Calculated properties

[SevenNet-0 (machine-learned potential)] ZrSi3C2Ge2 in P3m1: volume = 15.4 Å³ per atom
[PET-OMAD-S+D3(BJ) (machine-learned potential)] Ge3Hf3N8 in R-3m: shear modulus (Hill average) = 125.5 GPa, Young's modulus (Hill average) = 316.8 GPa, elastic constant C11 = 406.2 GPa, elastic constant C12 = 131.6 GPa, elastic constant C13 = 120.4 GPa, elastic constant C33 = 446.5 GPa
[EAM (force field)] Co2Fe3Ni in Cmmm, +3% [100] uniaxial strain, lateral dimensions fixed (remark: doubtful: it relaxed to a cell whose proportions differ from the given one's by over 8%): energy relative to the unstrained cell = 8.874 meV/atom, uniaxial stress, positive in tension = 8.056 GPa
[r2SCAN] Mo2Se3Te in P3m1: theoretical smallest direct gap = 1.154 eV; vs experiment: Mo2Se3Te (alloy, P63/mmc): optical gap = 1.42 eV (1 layer, photoluminescence peak)
[PBEsol] AlLiS2 in P3m1 (remark: doubtful): hole mass (harmonic mean over directions) = 0.929 m_e
[HSE06@PBE] GaLiO2 in P41212, with the lattice vectors of LiAlO2: theoretical smallest direct gap = 5.266 eV; vs experiment: unstrained GaLiO2 (Pna21): band gap = 5.6 eV (powder, optical band gap)
[MACE-MPA-0 (machine-learned potential)] Si8Ta7Zr in Pmmm: volume = 15.8 Å³ per atom
[PBE] CdCs4F12Ni3 in R-3m: largest spin moment on one atom = 1.728 μB